[DFT (PBE)] ordered GaP0.25As0.75 (I-42m, tetragonal), biaxially strained by -3% in the (001) plane: orientationally averaged effective hole mass (harmonic average) = 0.098 m₀, energy difference ΔE with respect to the unstrained lattice = 16.00 meV per atom, mean in-plane normal stress in the tension-positive convention = -3.773 GPa
[DFT-LDA] CuBiSeO (P4/nmm, tetragonal), biaxially strained by -1% in the (110) plane (remark: doubtful: the gap is so narrow that the bands may be inverted): orientationally averaged effective hole mass (harmonic average) = 0.399 m₀ [lab value: unstrained CuBiSeO (P4/nmm): hole mass 0.6 m_e (powder)]
[vdW-DF-cx] Bi2FeAlO6 (R3), +2% biaxial strain in the (0001) plane (remark: not the ground state; doubtful): orientationally averaged effective hole mass (harmonic average) = 4.133 m₀
[r2SCAN meta-GGA] LaTaO4 (P2/c): orientationally averaged effective hole mass (harmonic average) = 1.882 m₀
[DFT (PBE)] Sn3GeSi2N8 (Pm, monoclinic), +2% [001] uniaxial strain, lateral dimensions fixed (remark: doubtful): orientationally averaged effective hole mass (harmonic average) = 2.101 m₀
[DFT-LDA] barium zirconium tin oxide (Ba2ZrSnO6) (P4/mmm, tetragonal), +3% [001] uniaxial strain, lateral dimensions fixed (remark: doubtful): orientationally averaged effective hole mass (harmonic average) = 1.366 m₀
[RPBE] Li7SbO6 (R3), +3.6% shear strain between [1-100] and [11-20] (remark: doubtful): orientationally averaged effective hole mass (harmonic average) = 4.445 m₀
[DFT-LDA] BN (P-6m2), +1% biaxial strain in the (0001) plane (remark: doubtful): orientationally averaged effective hole mass (harmonic average) = 0.887 m₀
[PW91] B12PbSn (P4/mmm, tetragonal), P = 3 GPa (remark: doubtful): orientationally averaged effective hole mass (harmonic average) = 0.407 m₀
[DFT (PBEsol)] tin titanium selenide (SnTi3Se8) (P-4, tetragonal): orientationally averaged effective hole mass (harmonic average) = 1.232 m₀
[r2SCAN+rVV10] ordered Sn2.25Si0.75O4 (C222, orthorhombic), biaxially strained by -3% in the (001) plane: orientationally averaged effective hole mass (harmonic average) = 1.290 m₀
[r2SCAN meta-GGA] MgZnO2 (R3m), at 4 GPa: orientationally averaged effective hole mass (harmonic average) = 0.923 m₀
[r2SCAN+rVV10] ordered Hf0.75Ti0.25O2 (P-4m2, tetragonal) (remark: doubtful): orientationally averaged effective hole mass (harmonic average) = 1.205 m₀
[DFT (PBEsol)] strontium hafnium titanium oxide (Sr2HfTiO6) (P4/mmm, tetragonal), biaxially strained by +1.5% in the (110) plane (remark: doubtful): orientationally averaged effective hole mass (harmonic average) = 1.263 m₀
[DFT (PBEsol)] NaLiNb2O6 (R32): orientationally averaged effective hole mass (harmonic average) = 2.261 m₀
[BLYP] molybdenum sulfide (MoS2), 2D slab: orientationally averaged effective hole mass (harmonic average) = 2.346 m₀
[DFT (PBEsol)] Pb2BiTaO6 (Amm2), -2.25% biaxial strain in the (001) plane (remark: doubtful): orientationally averaged effective hole mass (harmonic average) = 0.847 m₀
[DFT-LDA] scandium indium aluminum nitride (Sc3In2AlN6) (C2/m, monoclinic), biaxially strained by -1.5% in the (001) plane (remark: doubtful): orientationally averaged effective hole mass (harmonic average) = 0.464 m₀
[DFT (PBEsol)] ordered InTe0.5Se0.5, 2D slab, biaxial in-plane strain ε = +2%: orientationally averaged effective hole mass (harmonic average) = 0.708 m₀, energy difference ΔE with respect to the unstrained lattice = 4.366 meV per atom, average in-plane stress (tensile positive) = 0.603 N/m
[r2SCAN meta-GGA] Ca2Mg4PBi3 (P3m1, trigonal): orientationally averaged effective hole mass (harmonic average) = 0.198 m₀
[DFT (PBEsol)] ZrGeO4 (I-4m2, tetragonal) (remark: doubtful): orientationally averaged effective hole mass (harmonic average) = 5.438 m₀
[mBJ] BiScO3 (R3c) (remark: doubtful): orientationally averaged effective hole mass (harmonic average) = 2.371 m₀
[SCAN] tungsten telluride (WTe2), 2D slab: orientationally averaged effective hole mass (harmonic average) = 0.371 m₀
[DFT (PBE)] MgSiO3 (C2/m, monoclinic), biaxially strained by +3% in the (001) plane: orientationally averaged effective hole mass (harmonic average) = 2.901 m₀